Simulation summary

- Mn2FeGeN (I4/mcm), silicon dopant on a germanium site, 1 of 8 replaced: SevenNet-0 (machine-learned potential) substitution energy E_sub -1.00 eV
- YB4 (yttrium tetraboride) (P4/mbm), zirconium dopant on an yttrium site, 1 of 8 replaced: DFT (PBEsol) mean density of states in a window of roughly ±0.4 eV centred on E_F 0.118 states/eV per atom
- AuSn2 (C2/c): PET-OMAD-S (machine-learned potential) formation energy -0.13 eV/atom [experiment: AuSn2 (Pbca): formation enthalpy = -42.61 kJ/mol (solution calorimetry)]
- Mg8Au3Sn2 (Cmmm): HSE06 hybrid DFT mean density of states in a window of roughly ±0.4 eV centred on E_F 0.250 states/eV per atom
- Rh4PdAl5 (P4/mmm): DFT (PBEsol) compression modulus 202 GPa
- CaLa2Pd3 (P4/mmm), strontium dopant on a lanthanum site, 1 of 8 replaced: r2SCAN meta-GGA lattice constant a 3.611 Å, cell parameter along the c axis 10.94 Å, ⟨d⟩ from the doped site to its 14 NNs 3.412 Å, volumetric strain based on volume per atom 0.035 %
- (100) BaAl2Te4 surface (P4/nbm), film 12.7 angstroms in thickness: HSE06 hybrid DFT valence band maximum below the vacuum level 6.00 eV
- LaYPS (R3m): DFT (PBEsol) mean density of states in a window of roughly ±0.2 eV centred on E_F 0.332 states/eV per atom, avg. Fermi velocity v_F 7.090 10⁵ m/s, polycrystalline shear modulus in the Voigt-Reuss-Hill approximation 52.93 GPa, Young's modulus (Voigt–Reuss–Hill average) 132.5 GPa, elastic tensor component C11 155.6 GPa, elastic tensor component C12 45.41 GPa
- (010) Ag2Cu7Al3 surface (Imm2), film 16.6 angstroms in thickness: HISS mean density of states in a window of roughly ±0.2 eV centred on E_F 0.209 states/eV per atom
- ScCu4Al (F-43m): r2SCAN meta-GGA mean density of states in a window of roughly ±0.4 eV centred on E_F 0.249 states/eV per atom
- FeRh2In (Fm-3m): HSE12s calculated bandgap energy 0.00 eV
- La4Ag2O (I4/mmm): r²SCAN+D4 atomic volume 27.3 Å³ per atom
- Sc3Sb2S (P-3m1): DFT (PBEsol) elastic tensor component C33 127.8 GPa, elastic tensor component C44 68.10 GPa, Poisson's ratio (Hill) 0.262, longitudinal acoustic velocity (polycrystalline average) 5.221 km s⁻¹, transverse sound velocity v_t of the polycrystalline aggregate 2.963 km s⁻¹, θ_D from elastic constants 351.3 K
- SrNi2Sb2 (P4/nmm): PET-OMat-S (machine-learned potential) atomic volume 20.9 Å³ per atom
- L12 AuCu3 (Pm-3m), Bi substituting for Au, 1 in 8: HSE06 hybrid DFT mean density of states in a window of roughly ±0.4 eV centred on E_F 0.224 states/eV per atom
- (100) Nb3Ge2 surface (P4/mbm), film 13.6 angstroms in thickness: DFT (PBEsol) mean density of states in a window of roughly ±0.2 eV centred on E_F 0.635 states/eV per atom